Ga4AlP2As3 [Imm2, orthorhombic] | hybrid DFT (HSE06) (remark: doubtful) | imaginary part of the refractive index at 589 nm 0.006
Mn5B2Si [I4/mcm, tetragonal] | SCAN+rVV10 | total magnetic moment per atom 1.15 Bohr magnetons per atom [observed: saturation moment per atom = 0.7664 μB (polycrystal, 5 K, SQUID magnetometry)]
BiInSe3 [R3m, rhombohedral] | SCAN+rVV10 (remark: doubtful) | average electron effective mass 0.18 mₑ
WIr2Co [I4/mmm] | DFT (PBEsol) | total magnetic moment per atom 0.33 Bohr magnetons per atom
TaMo8 [I4/mmm], at 1.5 GPa | DFT (PBEsol) | average volume per atom 15.5 A^3/atom
CuAg [Pmma, orthorhombic], same cell size and shape as AgAu | DFT (r2SCAN) | N(E) within ~0.2 eV of EF 0.323 states/eV per atom
Si7C [Pm, monoclinic], (100)-plane biaxial strain: +2% | DFT (r2SCAN) | a-axis lattice constant 6.004 Å | lattice parameter b 3.694 Å | lattice parameter c 6.459 Å | ρ 2.418 g/cm3 | nearest-neighbor distance averaged over all atoms 2.156 Å | d_min(Si–first shell) 1.949 Å
TiF3 [Pm-3m, cubic] | DFT (PBEsol) | compression modulus 112 GPa
BaSn [R-3m] | DFT (LDA) (remark: doubtful: it includes the strain energy of another functional's geometry) | enthalpy of formation -0.33 eV per atom
Ni2Ir4GaAl [P4/mmm, tetragonal] | r2SCAN-L (remark: doubtful) | enthalpy of formation -0.31 eV per atom
Ti2CuAl2 [R3m, rhombohedral], -2% [0001] uniaxial strain | DFT (r2SCAN) | calculated energy band gap 0.00 eV
TiSi4C5 [R3m, rhombohedral] | hybrid DFT (HSE06) | calculated minimum direct band gap 1.995 eV
Pb3Nb2HfO9 [P-3m1, trigonal] | WC | N(E) within ~0.4 eV of EF 0.345 states/eV per atom
FePt5 [P4/mmm, tetragonal], spin-parallel state | AM05 | N(E) within ~0.4 eV of EF 1.216 states/eV per atom | spin polarisation near the Fermi level -0.01 % | largest local magnetic moment (spin contribution) 2.848 μB
Ba2SrY3Ag3Al3 [Imm2, orthorhombic] | DFT (PBEsol) | N(E) within ~0.4 eV of EF 0.743 states/eV per atom
Pb2Sn3HgTe6 [C2/m, monoclinic], -2.4% [010] uniaxial strain | DFT (r2SCAN) | a-axis lattice constant 19.91 Å | lattice parameter b 4.410 Å | lattice parameter c 9.071 Å | ρ 7.439 g/cm3 | nearest-neighbor distance averaged over all atoms 3.137 Å | d_min(Hg–first shell) 3.132 Å
Pb2CdSnS4 [P4mm], +1% biaxial strain in the (001) plane | DFT (r2SCAN) | average volume per atom 25.3 A^3/atom
RuCuAl3 [I4mm, tetragonal] | DFT (r2SCAN) | reflectance (589 nm) 47.09 % | index of refraction n for 589 nm light 3.116 | imaginary part of the refractive index at 589 nm 2.572 | imaginary part of the refractive index at 193 nm 2.564
HfSe3 [P21/m, monoclinic], (001)-plane biaxial strain: -1% | r2SCAN+D3(BJ) | d_max from Hf to its first coordination shell 2.847 Å | strain along the (001) plane normal 0.477 %
PtPd7 [Cmmm, orthorhombic], -1.5% [001] uniaxial strain | PET-MAD-S 1.6 (machine-learned potential) | average volume per atom 14.9 A^3/atom
CaLaAg [I4mm] | DFT (PBEsol) | compression modulus 33 GPa
TiSSe [Cm, monoclinic] | BEEF-vdW (remark: doubtful: it includes the strain energy of another functional's geometry) | enthalpy of formation -1.09 eV per atom
Y3ScO6 [R3], -1.6% uniaxial strain along [0001] | PET-OMAD-S (machine-learned potential) | average volume per atom 13.4 A^3/atom
Mg2ScTiIr2Zn2 [P-4m2] | SOGGA | enthalpy of formation -0.43 eV per atom